Computed values

Within MACE-MPA-0+D3(BJ) (machine-learned potential), Mo2S3Te in P-6m2 (+1% biaxial strain in the (0001) plane) is found to have a volume of 19.3 Å³/atom.

Ti2PtPdSi2 in Pmn21 was studied in r2SCAN, where its volume equals 14.7 Å³/atom.

BeSiN<sub>2</sub> in No. 187 was studied in optB88-vdW, where its volume equals 9.8 Å³/atom. Experiment gives BeSiN2 (Pna21) a volume of 8.36 Å³/atom (diffraction).

Sc2Pt3Si2 in Pbam was studied in PBE, where its volume equals 16.3 Å³/atom. In the lab, it shows a volume of 15.87 Å³/atom (298 K, diffraction).

Within PET-OMAD-S+D3(BJ) (machine-learned potential), ordered AlSe<sub>0.5</sub>S<sub>0.5</sub> in No. 156 is found to have a volume of 21.9 Å³/atom.

Within PBEsol, rutile TiO2 in P42/mnm is found to have a volume of 10.4 Å³/atom. In experiments on TiO2 (P42/mnm), the volume is 10.41 Å³/atom (diffraction).

zinc-blende AlSb was studied in PBE, where its volume equals 30.1 Å³/atom. In experiments on AlSb (F-43m), the volume is 28.86 Å³/atom (diffraction).

wurtzite InN in No. 186 (-0.75% biaxial strain in the (0001) plane) was studied in GFN1-xTB (tight binding), where its volume equals 17.3 Å³/atom. As measured, unstrained InN (P63mc) has a volume of 15.39 Å³/atom (diffraction).

K4SbVO6 in P3 was studied in PBE, where its volume equals 18.0 Å³/atom.

LiMgPt<sub>4</sub> in No. 174 was studied in SevenNet-0 (machine-learned potential), where its volume equals 15.3 Å³/atom.

Within LDA, HfNbO₄ (hafnium niobium oxide) in No. 115 is found to have a volume of 10.3 Å³/atom.

Cu2GaAlO4 in C2/m was studied in SevenNet-0+D3(BJ) (machine-learned potential), where its volume equals 10.5 Å³/atom.

AsAlO3 in R3m was studied in SevenNet-l3i5+D3(BJ) (machine-learned potential), where its volume equals 11.3 Å³/atom.

Within PBEsol, PtNiCu<sub>2</sub>Al<sub>4</sub> in No. 47 (+1% biaxial strain in the (001) plane) is found to have a volume of 13.1 Å³/atom.

MoMnNi<sub>2</sub> in No. 47 was studied in MACE-MPA-0 (machine-learned potential) (remark: not the ground state), where its volume equals 12.5 Å³/atom.

Within rev-vdW-DF2, WMoSe<sub>2</sub>Te<sub>2</sub> in No. 156 is found to have a volume of 22.9 Å³/atom.